[PET-MAD-S 1.6 (machine-learned potential)] trigonal ZrTaNb4N6 (P3m1) (remark: without LO-TO splitting): highest phonon wavenumber at q = 0 (without LO–TO splitting) = 679 cm⁻¹
[PET-OMat-S (machine-learned potential)] orthorhombic In2Ga2P3Sb (Amm2): lowest optical phonon frequency at Γ (imaginary shown as negative) = 36.95 cm⁻¹
[SevenNet-0 (machine-learned potential)] TaSi7C8 (R3m): enthalpy of formation = -0.24 eV per atom
[DFT (PBE)] BaS (P63/mmc), started as NiAs type: D_calc = 4.177 g/cm^3, ⟨dNN⟩ = 3.233 angstrom, unit cell dimension a = 4.456 angstrom, unit cell dimension c = 7.832 angstrom, shortest distance between barium and a neighbouring atom = 3.233 angstrom [observed: BaS (Fm-3m): density = 4.25 g/cm³ (given as specific gravity)]
[PET-OMat-S (machine-learned potential)] WTi3O8 (Cmmm): cell volume per atom = 11.1 Å³/atom
[SevenNet-l3i5 (machine-learned potential)] hexagonal Si (P6_3/mmc): cell volume per atom = 14.5 Å³/atom [observed: Si (Fd-3m): volume = 20.02 Å³/atom (298 K, diffraction)]
[B3LYP] rhombohedral ScSbSe2Te (R3m): theoretical minimum direct band gap = 1.152 eV
[PBEsol+D3] tetragonal MgSnO2 (P4mm), pressure: 6 GPa: cell volume per atom = 14.5 Å³/atom
[DFT (PBEsol)] tetragonal LaCuOS (P4/nmm): cell volume per atom = 16.2 Å³/atom [observed: volume = 17.00 Å³/atom (diffraction)]
[DFT-LDA] tetragonal BaCaSn2O6 (P4/mmm): enthalpy of formation = -2.55 eV per atom
[GW (G0W0 from PBE)] antifluorite Na2S, +0.8% isotropic strain within the (001) plane: theoretical minimum direct band gap = 4.104 eV
[DFT (PBE)] trigonal LuYO3 (P3m1), [11-20] axis strained uniaxially by -1%: cell volume per atom = 13.4 Å³/atom
[DFT-LDA] hexagonal close-packed La, (0001)-plane biaxial strain: +3%, cell clamped out of plane: density of electronic states g(E) within roughly 0.2 eV on either side of the Fermi level = 1.842 states/eV per atom, strain energy = 10.57 meV per atom, mean biaxial stress (tension positive) = 1.612 GPa
[DFT (PBE)] monoclinic Y6ScInN8 (C2/m), (001)-plane biaxial strain: +2%, cell clamped out of plane: theoretical minimum direct band gap = 0.701 eV
[MACE-MPA-0+D3(BJ) (machine-learned potential)] Hf2TiSnS8 (Cm), -1.5% biaxial strain in the (100) plane: cell volume per atom = 20.7 Å³/atom
[r2SCAN meta-GGA] orthorhombic CsV3F10 (Pmma): largest atomic spin magnetic moment = 1.860 μB
[PBE0@PBE] orthorhombic MgSn2O5 (Cmcm): theoretical minimum direct band gap = 4.417 eV
[GW (G0W0 from PBEsol)] Ga2TeSe (R3m): theoretical minimum direct band gap = 0.623 eV [observed: GaTe0.5Se0.5 (alloy, monoclinic, C2/m): band gap = 1.8 eV (nanostructure, photoluminescence)]
[PET-OMat-S (machine-learned potential)] tetragonal Re2CuGa (P4/mmm): arithmetic mean of the Voigt and Reuss shear moduli = 62.89 GPa, aggregate Young's modulus Y (VRH) = 172.9 GPa, elastic stiffness c11 = 243.4 GPa, elastic stiffness c12 = 222.5 GPa, elastic stiffness c13 = 220.1 GPa, elastic stiffness c33 = 250.8 GPa
[DFT (PBEsol)] Li6NBi (P-6m2): density of electronic states g(E) within roughly 0.2 eV on either side of the Fermi level = 0.053 states/eV per atom
[r2SCAN meta-GGA] tetragonal LaMnAsBi (I4/mmm): total magnetic moment per atom = 0.00 μB per atom
[GW (G0W0 from PBE)] Rb2GeF6 (P-3m1): theoretical VBM–CBM gap = 10.02 eV
[DFT-LDA] Cu2O (Pn-3m): cell volume per atom = 12.1 Å³/atom [observed: volume = 12.96 Å³/atom (diffraction)]
[r2SCAN meta-GGA] monoclinic In5Ga3Te8 (C2): unit cell dimension a = 12.02 angstrom, cell length b = 7.054 angstrom, unit cell dimension c = 12.07 angstrom, D_calc = 5.854 g/cm^3, ⟨dNN⟩ = 2.774 angstrom, β angle of the conventional unit cell = 90.08 degrees
[B3LYP+D3(BJ)] rock-salt LiCl (Fm-3m), +4.5% isotropic strain within the (110) plane: theoretical minimum direct band gap = 7.763 eV [observed: unstrained LiCl (Fm-3m): band gap = 9.5 eV (approximate, exciton absorption not clearly separated, optical absorption)]
[HSE06@PBE] tetragonal ZnPb3O4 (P4mm): theoretical minimum direct band gap = 2.784 eV
[DFT (PBEsol)] tetragonal InGa2N3 (I-4m2): direction-averaged hole mass mh (harmonic mean) = 0.208 m₀
[optB88-vdW] orthorhombic Cu6AlGe (Pmm2): cell volume per atom = 12.7 Å³/atom
[DFT (PBE)] BVO4 (I-4): cell volume per atom = 15.4 Å³/atom
[DFT-LDA] α-LiAlO2: unit cell dimension a = 2.779 angstrom, unit cell dimension c = 13.97 angstrom, D_calc = 3.516 g/cm^3, ⟨dNN⟩ = 1.942 angstrom [observed: a = 2.801, c = 14.214 Å (α, NaHF2 type), density = 3.4 g/cm³ (α, theoretical density)]
[r2SCAN meta-GGA] trigonal Hf3ZrS4Se4 (P3m1): CBM effective mass = 0.54 m₀
[r2SCAN meta-GGA] monoclinic NbMo3C2N2 (Pm), -1.6% isotropic strain within the (010) plane: cell volume per atom = 10.3 Å³/atom